| Formula | Space group | System | Theory | Calculated bandgap [eV] | lab value |
|---|---|---|---|---|---|
| tetragonal AlCo2Nb | P4/mmm | at the lattice parameters of NbRu2Al | SCAN | 0.00 | - |
| zinc-blende cadmium selenide | - | - | GW (G₀W₀@PBE) | 1.27 | band gap = 1.7 eV (zincblende, 300 K) |
| rock-salt calcium sulfide | - | -0.8% biaxial strain parallel to (111) | GW (G₀W₀@LDA) | 4.05 | unstrained CaS (Fm-3m): band gap = 4.4 eV |
| tetragonal lanthanum aluminum germanide | P4/nmm | - | PW91 | 0.00 | LaAlGe (I41md): band gap = 0 eV (a metal, no gap) |
| orthorhombic GaIn2N3 | Immm | at the lattice parameters of Sc2GaN3 | vdW-DF-cx | 0.87 | - |
| NiAs-type MgSe | P63/mmc | - | GW (G₀W₀@PBE) | 3.59 | MgSe (zinc blende, F-43m): band gap = 4.05 eV (300 K) |
| antifluorite Rb2Te | Fm-3m | - | TASK | 4.40 | Rb2Te (phase not stated): band gap = 3.3 eV |
| tetragonal TiPtRuNb | P4mm | - | LDA | 0.00 | - |
| tetragonal BAl2P2As | I-4m2 | - | HSE06 | 1.47 | - |
| cubic cesium auride | Pm-3m | - | HSE06 | 1.01 | optical gap = 2.6 eV (CsCl type, 298 K) |
| aluminum nitride | - | under biaxial strain of -2.25% in the (0001) plane, other dimensions fixed | GW (G₀W₀@PBE) | 6.24 | unstrained AlN (hexagonal, P63mc): band gap = 6.0 eV |
| rock-salt strontium selenide | Fm-3m | strained +4.5% in shear between [001] and [110] | PBE | 2.04 | unstrained SrSe (NaCl type, Fm-3m): band gap = 3.81 eV (single crystal, 2 K, indirect, X conduction band to Γ valence band) |
| rhombohedral indium sulfide | R-3c | - | HSEsol | 1.42 | In2S3 (β, I41/amd): band gap = 2.0 eV (direct) |
| rhombohedral ordered In0.5Sc0.5N | R3m | at the lattice parameters of InAlN2 | r²SCAN | 2.13 | - |
| cubic potassium tantalate | - | -1.2% biaxial strain parallel to (001) | RPBE | 2.18 | unstrained KTaO3 (perovskite, Pm-3m): band gap = 3.5 eV |
| body-centered tetragonal indium | - | strained +1.5% in shear between [001] and [100] | PW91 | 0.00 | unstrained In (I4/mmm): band gap = 0 eV (a metal, no gap) |